Calculated properties

* ClGdO3Se in Pnma, No. 62: HSE06 calculated least direct gap 6.09 eV, calculated band gap with spin-orbit coupling 5.85 eV
* P5Sc in P21/m, No. 11: HSE06 calculated least direct gap 1.19 eV
* ordered GeTe0.25Se0.75 in R3m, No. 160: HSE06 calculated least direct gap 0.39 eV, calculated band gap with spin-orbit coupling 0.24 eV
* Cu2O3Si in P212121, No. 19: HSE06 calculated least direct gap 1.66 eV
* CuSSb in Pnma, No. 62: HSE06 calculated least direct gap 0.79 eV, calculated band gap with spin-orbit coupling 0.66 eV, density 5.26 g/cm³, energy above competing phases 13 meV/atom
* Al2S6Zn3 in R3, No. 146: HSE06 calculated least direct gap 3.71 eV, density 3.17 g/cm³, energy above competing phases 30 meV/atom
* CaPb3Te4 in R-3m, No. 166: HSE06 calculated least direct gap 1.47 eV, calculated band gap with spin-orbit coupling 0.53 eV
* W3MoSe8 in P-6m2: optB86b-vdW calculated least direct gap 1.26 eV
* AsCuGa2Se2 in I-4m2, No. 119: HSE06 calculated least direct gap 0.89 eV, calculated band gap with spin-orbit coupling 0.81 eV
* O4SnTi in Cmmm, No. 65: r2SCAN calculated least direct gap 2.21 eV
* Dy3NSe3 in Pnma, No. 62: HSE06 (remark: 4f levels left out) calculated least direct gap 1.90 eV, calculated band gap with spin-orbit coupling 1.80 eV
* chromium(III) fluoride in R-3c, No. 167: r2SCAN+U calculated least direct gap 3.56 eV
* Sn2Sb2Te4S in P-3m1: HSE06 calculated least direct gap 0.51 eV, calculated band gap with spin-orbit coupling 0.28 eV
* sodium bismuth sulfide in R-3m, No. 166: HSE06 calculated least direct gap 2.23 eV, calculated band gap with spin-orbit coupling 1.49 eV; vs measured: NaBiS2 (alloy, Fm-3m): band gap = 1.4 eV (nanostructure, optical absorption)
* MoO33Ta12 in C2, No. 5: HSE06 calculated least direct gap 4.17 eV, calculated band gap with spin-orbit coupling 3.80 eV, density 7.32 g/cm³, energy above competing phases -19 meV/atom
* CuAu-ordered Ga0.5Al0.5As: r2SCAN calculated least direct gap 1.55 eV
* ordered Hg0.6Zn0.4Se0.8S0.2 in Imm2, No. 44: r2SCAN+rVV10 calculated least direct gap 0.20 eV
* calcite-type indium borate in R-3c, No. 167: HSE06 calculated least direct gap 5.28 eV, calculated band gap with spin-orbit coupling 4.79 eV; vs measured: band gap = 5.4 eV (powder)
* AlTa2O6 in P42/mnm: HSE06 calculated least direct gap 1.54 eV, calculated band gap with spin-orbit coupling 1.44 eV
* AsCs2Te3 in P21/c, No. 14: HSE06 calculated least direct gap 1.51 eV
* GaInTe3 in Cc, No. 9: HSE06 calculated least direct gap 1.51 eV, calculated band gap with spin-orbit coupling 1.30 eV, density 5.41 g/cm³, energy above competing phases 2 meV/atom
* ordered Hg0.8Cd0.2Te in P3m1, No. 156: HSE06 calculated least direct gap 0.18 eV, calculated band gap with spin-orbit coupling 0.00 eV; vs measured: Hg0.8Cd0.2Te (alloy, F-43m): band gap = 0.16 eV (298 K, optical absorption)
* B4C in Cm: HSE06 calculated least direct gap 4.14 eV; vs measured: B4C (rhombohedral, R-3m): band gap = 2.1 eV (298 K, listed as direct)
* Cu2S2Se2SiZn in C2, No. 5: HSE06 calculated least direct gap 2.07 eV, calculated band gap with spin-orbit coupling 2.04 eV